First-principles data

PbHgPd2 (space group Fm-3m) by r2SCAN → V/N 19 A^3/atom
BaTl2S2 (space group R-3m) by r²SCAN+rVV10 → calculated Kane energy at the minimum direct band gap 1.19 eV, calculated absorption onset offset E_onset − E_g 0.46 eV
CdLa2O2Se2 (space group P4_2/nmc) by r2SCAN → ion-clamped dielectric constant (r²SCAN) 5.93
TaO2(ClO2) (space group P21) by PBEsol → E_f -1.5 eV atom⁻¹
Rh2ScB2C (space group I4/mmm) by r2SCAN → density ρ 6.71 g/cc, formation energy with respect to competing phases 124 meV/atom, cohesive energy per atom 6.34 eV atom⁻¹, DOS(E_F) 0.34 per eV per atom
Sn2BrF3 (space group P-3m1) by r²SCAN+rVV10 → density ρ 4.88 g/cc, cohesive energy per atom 3.88 eV atom⁻¹
VLa3C3 (space group Cmcm) by r2SCAN → root mean square Fermi velocity 2.62 10⁵ m/s
Mg4Sc (space group R-3m) by r2SCAN → E_f 0.0 eV atom⁻¹
ZrOSe (space group R-3m) by DD-r²SCANH with spin-orbit coupling → lowest direct band-to-band transition energy minus band gap in DD-r2SCANH 0.25 eV
TiZrBa2O6 (space group Amm2) by r2SCAN → E_f -3.5 eV atom⁻¹
TlInF6 (space group R-3) by r²SCAN+rVV10 → net spin moment 0.0 Bohr magnetons per atom
NiZrSi (space group Pnma) by r2SCAN → root mean square Fermi velocity 2.44 10⁵ m/s
Sb2O3 (space group R32) by HSE06 → calculated direct band gap 3.59 eV, calculated energy gap including spin-orbit interaction 3.29 eV; vs measured: Sb2O3 (orthorhombic, Pccn): optical gap = 3.3 eV; Sb2O3 (phase not stated): band gap = 4.2 eV
AgPS3 (space group C2/m) by r²SCAN+D4 → net spin moment 0.0 Bohr magnetons per atom
LuMgSn (space group I4/mmm) by r²SCAN+rVV10 → mean absorption cross section per unit volume of a small sphere in water at wavelengths from 700 to 1350 nm 6.6 μm² per μm³, mean absorption cross section per unit volume of a small sphere in water at wavelengths from 400 to 700 nm 14.1 μm² per μm³
ZrMoSb (space group I4/mmm) by r²SCAN, from the optical spectrum → free-carrier plasma frequency ω_p 2.44 eV
TiNdO2N (space group P2_12_12_1) by r2SCAN (remark: 4f moments left out) → net spin moment 0.0 Bohr magnetons per atom
ZrNa2Br6 (space group P-31m) by HSE06 → calculated E_gap 3.8 eV
Ga3InSe4 (space group R3m) by r²SCAN+rVV10 → density ρ 5.16 g/cc, formation energy with respect to competing phases 19 meV/atom, cohesive energy per atom 3.47 eV atom⁻¹
Ca2MgPt2 (space group Immm) by r2SCAN → density ρ 7.47 g/cc, formation energy with respect to competing phases -25 meV/atom, cohesive energy per atom 4.38 eV atom⁻¹, DOS(E_F) 0.41 per eV per atom
AlB2-type Al2Th by PBEsol → V/N 23 A^3/atom; vs measured: volume = 23.13 Å³/atom (diffraction)
Cs2PbBi2Te5 (space group R3m) by r²SCAN, of the electrons alone, at long wavelengths → birefringence Δn 1.039, real part of the refractive index 3.349
BeCuSc (space group P-6m2) by r2SCAN → net spin moment 0.0 Bohr magnetons per atom
NbNaN2 (space group I-42d) by HSE06 → calculated direct band gap 3.61 eV
SnPbF4 (space group Pmmn) by HSE06 → calculated E_gap 4.5 eV; vs measured: SnPbF4 (fluorite, Fm-3m): band gap = 3.5 eV (quenched to room temperature)
TbPo (space group P-6m2) by r2SCAN (remark: 4f moments left out) → net spin moment 0.4 Bohr magnetons per atom
Cd2MgTeO6 (space group P2_1/c), temperature: 300 by Boltzmann equation in PET-MAD, on a structure that the potential relaxed and DFT didn't → average lattice thermal conductivity at 300 K from the Boltzmann transport equation with a machine-learned potential 3.56 W/(m K), lattice contribution to the thermal conductivity at 300 K, maximum over all directions (Boltzmann transport, machine-learnt potential) 3.92 W/(m K), MLIP-BTE phonon thermal conductivity at 300 K, minimised over all directions 3.02 W/(m K), max/min LTC anisotropy at 300 K (MLIP-BTE) 1.30, isotopically pure mean κ_L at 300 K (MLIP, BTE) 3.59 W/(m K), mode-averaged relative phonon linewidth ⟨Γ/ω⟩ (MLFF + BTE, 300 K) 2.9 %
IrNaS2 (space group P-3m1) by r²SCAN+rVV10 → E_f -0.9 eV atom⁻¹
Pt2Li2B (space group P4/mbm), wavelength: 633, thickness: 10 by PBEsol → absolute reflectance anisotropy between polarizations at 633 nm 31 points
Cu3Sb (space group P63/mmc) by a learned potential, at 300 K with vibrations, on a structure that the potential relaxed and DFT didn't → V(300 K) from an ML potential including phonons 14.60 A^3/atom
LiF (space group P63/mmc) by r2SCAN → electronic dielectric constant 1.86, frequency of the lowest-lying optical mode 248 cm^-1, max. Gamma-point phonon frequency (incl. LO/TO splitting) 681 cm^-1, dielectric factor 1/ε∞ − 1/ε0 in the Fröhlich coupling 0.371; vs measured: LiF (Fm-3m): electronic permittivity = 1.93 (290 K)
RbOH (space group Cmc21) by PBEsol, at 300 K with vibrations → V(300 K) from PBEsol including phonons 15.89 A^3/atom